KNp2Te6 in Immm
functional: DFT (PBEsol)
average volume per atom: 32.4 Å^3/atom

GaAlZr6P in P-6, No. 174
functional: r²SCAN+D3(BJ)
DOS near E_F (about ±0.2 eV): 0.827 states/eV per atom

Pd5AuAgIn5 in Cm, +0.5% biaxial strain in the (100) plane
functional: PET-OMAD-S (machine-learned potential)
energy relative to the unstrained structure: 0.524 meV per atom
mean in-plane stress σ_∥ (positive = tensile): 0.842 GPa

Hg3Bi2S2Cl8 in C2/m
functional: DFT (LDA)
computed lowest direct band-gap energy E_dir: 2.942 eV
experiment: band gap = 3.26 eV (optical measurement)

ordered Zr0.5Ti0.5S2 in P2/m, No. 10, -3% biaxial strain in the (100) plane
functional: HSE06+D3
computed band-gap energy: 0.61 eV

AgCu4PtSn2 in Pmm2, on the lattice of AgCu4NiSn2
functional: DFT (PBEsol)
DOS near E_F (about ±0.2 eV): 0.293 states/eV per atom

Al2Fe8Si in C2/m, No. 12, spins alternating (010) planes
functional: DFT (r2SCAN)
DOS near E_F (about ±0.4 eV): 0.839 states/eV per atom
largest on-site spin moment: 2.212 μB

RhCrHf2 in P4/mmm, No. 123, on the lattice of Ti2CrRh
functional: DFT (PBEsol)
DOS near E_F (about ±0.2 eV): 0.716 states/eV per atom
avg. Fermi velocity v_F: 3.584 10⁵ m/s

Pd5P in Cmme, No. 67
functional: hybrid DFT (HSE06)
DOS near E_F (about ±0.4 eV): 0.510 states/eV per atom

In2Cu2PtCoZr2 in P-4m2, No. 115
functional: DFT (PBEsol)
average volume per atom: 16.2 Å^3/atom

SnTiPb2O6 in P4/mmm, No. 123
functional: vdW-DF-C09
remark: doubtful
conduction-band effective mass: 0.71 m₀

In3Pd4 in I4/mmm, No. 139
functional: DFT (r2SCAN)
E_form: -0.44 eV per atom

SnAg4Sb in P4mm, No. 99
functional: hybrid DFT (HSE06)
remark: without LO-TO splitting
highest-frequency Γ mode without LO–TO splitting: 147 cm⁻¹

RhBaSO6 in P312, No. 149
functional: optPBE-vdW
average volume per atom: 13.7 Å^3/atom

Mg2Fe3In in R-3m
functional: PET-OMat-S (machine-learned potential)
Hill shear modulus: 42.87 GPa
VRH Young's modulus: 110.1 GPa
C11: 147.3 GPa
C12: 65.39 GPa
C13: 51.34 GPa
C33: 134.7 GPa

Ru4WTi5 in P4/mmm, No. 123
functional: DFT (PBEsol)
unit cell dimension a: 3.052 Å
c-axis length: 15.46 Å
ρ: 9.537 g/cm³
average nearest-neighbour interatomic distance: 2.645 Å

NiW3Ti2 in C2, No. 5
functional: DFT (LDA)
DOS near E_F (about ±0.2 eV): 0.985 states/eV per atom

barium selenide (BaSe) in P63/mmc, No. 194
functional: DFT (r2SCAN)
C33: 88.50 GPa
C44: 21.92 GPa
Voigt-Reuss-Hill Poisson ratio ν_VRH: 0.272
longitudinal sound velocity v_l (polycrystalline): 3.602 km s⁻¹
transverse sound velocity v_t of the polycrystalline aggregate: 2.017 km s⁻¹
Debye temperature from elastic constants: 201.8 K

AlCo3MoNb3 in P-6m2, No. 187
functional: vdW-DF-C09
DOS near E_F (about ±0.2 eV): 0.837 states/eV per atom

cubic perovskite NbSrO3, +2% biaxial strain in the (001) plane
functional: DFT (r2SCAN)
average volume per atom: 13.5 Å^3/atom
experiment: unstrained NbSrO3 (Pnma): volume = 13.07 Å³/atom (diffraction)

Sn3Cu8 in C2/m, No. 12
functional: SevenNet-0 (machine-learned potential)
E_form: 0.02 eV per atom

copper metavanadate (CuV2O6) in P-1, No. 2, -2% uniaxial strain along [001]
functional: HISS
magnetization M: 0.11 μB/atom

lutetium monotelluride (LuTe) in P63/mmc, No. 194
functional: DFT (PBEsol)
E_form: -1.16 eV per atom

ZrPtSe3Te in Pm, No. 6, +1.5% uniaxial strain along [001]
functional: rev-vdW-DF2
computed band-gap energy: 0.00 eV